B2GP-PLYP-D3(BJ)//ωB97X-D3(BJ) predicts that the production of OAc⁻ plus Pd(OAc) by dissociative attachment of a free electron to vapor-phase Pd(OAc)2 (remark: not checked against measurements) has a thermochemical threshold energy at 0 K of 0.27 eV.
HSE06 gives ruthenium replacing boron (RuB) in Al7BN8 [Cm] (alloy with ordered site occupancies) a zero phonon line (hole capture at charge -1) of 2.80 eV, a relaxation energy (hole capture at charge -1) of 0.74 eV, a mean phonon energy (hole capture at charge -1) of 78 meV, a lower bound on the Huang Rhys factor (hole capture at charge -1) of 9.6, a classical barrier to nonradiative capture (hole capture at charge -1) of 1.43 eV and an emission peak if radiative (hole capture at charge -1) of 2.06 eV.
GGA-PBEsol gives Hf segregated to the coincidence interface between Cu(111) and Ru(0001) (1 solute per 0.72 nm², 13:12 surface unit cell match, twist angle 16.1°, Ru strain -2.7% and -2.7%) (remark: not checked against measurements; an idealized interface, with no sites tried inside the Ru) a segregation energy from a substitutional site in bulk Cu (negative if bound) (most stable site) of -0.91 eV.
transition-state theory on r2SCAN+rVV10 gives the reaction O-H* + Ru(EtCp)2 → O-Ru(EtCp)* + EtCpH (Ru(EtCp)2 = bis(ethylcyclopentadienyl)ruthenium) at a full inhibitor layer of acetylacetone (enol) (bound by Hacac + OH* → C5H7O2* + H2O; 3.6 per nm²) on amorphous Al2O3 surface with an OH density of 7.2 nm⁻² (1.11 nm² supercell, gas pressure 10 Pa) (remark: not checked against measurements; crowded by its periodic images; from a constrained structure, not a true saddle; one patch of a glass that a learned potential made; the slab has a lower form; with estimated vibrations) a log10 of the prefactor of the reaction from the adsorbed state in s⁻¹ (250 °C) of 11.9 and a log10 of the rate constant of the reaction from the adsorbed state in s⁻¹ (250 °C) of -32.9.
GGA-PBEsol predicts that rutile TiO2 with 1 Ti replaced by Si in a supercell of 8 formula units ((101) layer lattice-matched to MoO2 by in-plane strain, P1 symmetry) (remark: not checked against measurements) has a strain energy relative to the stress-free cell of 100.4 meV per formula unit, a mean in-plane stress (positive if tensile) of 8.5 GPa, a strain imposed on the film's plane through the basal lattice constant (positive if tensile) of 6.48 % and a strain imposed on the film's plane through lattice constant c (positive if tensile) of -4.80 %.
B3LYP-D4/C-PCM with 12 explicit outer waters predicts that [Ni(SO3)(H2O)5] dissolved in water (octahedral, triplet, ligand bound by 1 O; ligand, in any protonation state: sulfite) has a mean bond length from Ni to the ligand's O of 2.103 Å, a mean bond length from Ni to water of 2.102 Å, a number of hydrogen bonds donated to the outer waters of 6 and a number of hydrogen bonds accepted from the outer waters of 6.
r²SCAN gives a Si dangling bond (backed by two Ge and one Si) near the interface of HfO2/SiO2 on Si0.75Ge0.25(001) strained to Si (0.6 Å into the Si0.75Ge0.25 from interface 4, the lower (001) face of Si0.75Ge0.25 against SiO2, total charge 0, reaction: Si-H + H′2 → Si-H′ + HH′) (remark: one path at one site in one model; the same calculation in HSE06 missed its lab check) an energy of the initial state relative to the neutral passivated site alone and H2 in the gas of 0.31 eV, an energy of the transition state relative to the neutral passivated site alone and H2 in the gas of 3.05 eV and an energy of the final state relative to the neutral passivated site alone and H2 in the gas of 0.31 eV.
DD-PBE0 on r2SCAN geometries gives an extra Co atom in amorphous Si3N4 (charge 0, mean over cells) (remark: not checked against measurements; a learned potential made the glass; charge or spin leaves the guest in some cells; the guest binds to a flaw of the glass in some cells; an electronic state is unsure; a lower path may be missing) a barrier to migrate 10 Å from its lowest site of 2.76 eV.
ωB97M-V//r2SCAN+rVV10 gives DMAC (AlMe2Cl) on bare InP(110) (molecular adsorption, coverage 0.68 nm⁻²) (remark: the same calculation in r2SCAN+rVV10 missed its lab check) an adsorption energy (against half a free [AlMe2Cl]2 molecule) of -1.19 eV.
ωB97M-V//ωB97X-D3(BJ) predicts that gaseous GaCl(NEtMe) (name: chloro(ethylmethylamido)gallium) has a Ga 4s share of the extra electron's orbital in the relaxed anion of 43 %, a Ga 4p share of the extra electron's orbital in the relaxed anion of 24 %, a Cl 3p share of the extra electron's orbital in the relaxed anion of 14 %, a N 2p share of the extra electron's orbital in the relaxed anion of 8 % and a root-mean-square radius of the extra electron's orbital in the relaxed anion of 2.0 Å.
ωB97M-V/C-PCM//B3LYP-D4 predicts that the aqueous cleavage of the Si-N bond of Si(NHSiH3)2F-NHSiH3 (a cluster model of silicon nitride) by H2O2 (keeping its O-O bond) (associative pathway, 3 additional explicit waters, etchant concentration 1 mol/L) (remark: this method missed its lab check; in ωB97M-V/SMD it lies below a neighboring minimum, so is no barrier from that side) has a Gibbs energy of the first transition state relative to the separated reactants (Si-O forms and H transfer, 25 °C) of 65.7 kJ/mol and a Gibbs energy of the second transition state relative to the separated reactants (H transfer, 25 °C) of 68.6 kJ/mol.
HSE06 on r2SCAN+rVV10 geometries predicts that anatase-phase TiO2 with 2 Al substituted for Ti and 1 O atom removed in a cell of 8 formula units (lowest arrangement found, (101) film at 0% biaxial strain, space group P-1) (remark: not checked against measurements; the anatase cell is partly reconstructed; for one orientation of the dopants) has a calculated band gap of 4.42 eV.
harmonic transition-state theory on r2SCAN+rVV10//rev-vdW-DF2 predicts that the splitting of SiFCH3* into CH3* and SiF* on the tetragonal MoSi2(112) surface with silicon as the outermost layer (remark: the same calculation in rev-vdW-DF2 missed its lab check on barriers) has a log10 of the forward rate constant in s⁻¹ (200 °C) of 0.4, a log10 of the forward rate constant in s⁻¹ (300 °C) of 2.5 and a log10 of the forward rate constant in s⁻¹ (400 °C) of 4.0.
CCSD(T)//ωB97X-D3(BJ) predicts that the gas-phase dissociative electron attachment e⁻ + Si(NSi2H6) → Si⁻ + NSi2H6 (remark: not checked against measurements) has a thermochemical threshold energy at 0 K of 3.13 eV.
PBE0-D3(BJ) gives the gas-phase reaction SnH3(NEtMe) → SnH2(NEtMe) + H a Sn-H distance to the leaving ligand in the reactant of 1.721 Å, a total Wiberg-Mayer bond order to the leaving ligand of 0.90, a relaxed force constant of the bond that breaks of 207 N/m, a Bader charge on the leaving ligand in the reactant of -0.36 e and an electronic dissociation energy to unrelaxed fragments of 302 kJ/mol.
r2SCAN with spin–orbit coupling + Boltzmann transport with a constant mean free path predicts that CrB-type strontium monogermanide (r2SCAN-optimized geometry with lattice parameters c < a < b) (remark: the same calculation in r2SCAN missed its lab check; so anisotropic that a polycrystal's value can lie far from the mean) has an apparent carrier density from the size of the mean Hall coefficient at 295 K of 0.661 ×10²² cm⁻³ and a Hall mobility at 295 K per nm of mean free path of 2.28 cm²/(V s).
r2SCAN ΔSCF on HSE06 geometries gives a Ga atom (bonded to 4 O at 1.83 to 1.87 Å; 5.2 Å into the β-Ga2O3 from the interface) in a stack of a-Al2O3/β-Ga2O3(-201) (remark: atoms' shifts narrowly missed their lab check; one small model of the interface; the glass has partly ordered) a core-level Ga 2p binding-energy shift (relative to the mean line inside the β-Ga2O3) of -0.09 eV.
scalar-relativistic LDA gives an isolated neutral Mg–Se atom pair (pair energy minus the sum of the isolated-atom energies, lowest state found) (remark: not checked against measurements) an interaction energy (1.8 Å apart) of -0.407 eV, an interaction energy (2 Å apart) of -2.182 eV and an interaction energy (2.2 Å apart) of -2.670 eV.
r2SCAN+rVV10 with HSE06 band edges gives hydrogen replacing nitrogen (HN) in hexagonal boron nitride (using elemental reference phases for the atomic chemical potentials) (remark: not checked against measurements) a formation energy with Fermi level in mid gap of 6.77 eV and a most stable charge with Fermi level in mid gap of 0.00 e.
ωB97M-V/C-PCM//B3LYP-D4 gives the aqueous cleavage of the In-P bond of InCl2(H2O)-PH2 (a cluster model of InP) by HCl (3 further explicit waters, etchant at 1 mol/L, its parts already together, a path on which the metal first binds the new group) (remark: this method missed its lab check; the metal has fewer neighbors than in many solids, so may react far more easily than its film; the metal may hold too few waters; ωB97M-V's barriers on metals are below measured ones) a Gibbs energy barrier at 25 °C (largest rise from the reactants or any minimum reached first) of 45.3 kJ/mol and a log10 of the Eyring rate per bond in s⁻¹ (25 °C, 1 mol/L of preassociated etchant) of 4.9.
r2SCAN+rVV10 gives a Cl atom (in Cl3Ta; bonded to Ta, and to 2 Mo of the surface) of reacted TaCl5 (split into Cl3Ta (on Mo) and 2 × Cl (on Mo)) on adsorbate-free Mo(110) (surface concentration Γ = 0.89 nm⁻²) (remark: other products may be lower) a bond length Cl-Ta of 2.47 Å, a shortest bond length Cl-Mo (to the surface) of 2.62 Å, a longest bond length Cl-Mo (to the surface) of 2.68 Å and a height above the adsorbate-free surface's top heavy atom of 2.3 Å.
rev-vdW-DF2 predicts that an adsorbate layer of OH on Mo3Si(110) with Si termination (A = 1.35 nm²) has a work function (0.7 per nm²) of 4.78 eV, a mean Bader charge per adsorbate (0.7 per nm²) of -0.81 e, a work function (8.9 per nm²) of 4.47 eV and a mean Bader charge per adsorbate (8.9 per nm²) of -0.75 e.
r²SCAN gives NiSi [Pmmn] (with the a axis shorter than b) a lattice constant a of 2.9519 Å, a lattice constant b of 3.2825 Å and a lattice constant c of 4.6689 Å. When NiSi (Pmmn) is measured, a = 3.021 Å (synchrotron powder XRD, on the paper's own axes).
r2SCAN-D4/SMD//B3LYP-D4 predicts that the aqueous cleavage of the Hf-O bond of Hf(OH)3-OY(OH)2(H2O) (a cluster model of doped or mixed HfO2) by HF (with 3 extra explicit water molecules and 1 M etchant, route where the new group first attaches to the metal) (remark: this method missed its lab check; the metal has fewer neighbors than in many solids, so may react far more easily than its film; the metal may hold too few waters; ωB97M-V's barriers on metals are below measured ones; forms with a further bridge, which can be much lower, were left out) has a Gibbs energy barrier at 25 °C (largest rise from the reactants or any minimum reached first) of 56.4 kJ/mol and a log10 of the Eyring rate per bond in s⁻¹ (25 °C, 1 mol/L of etchant) of 2.9.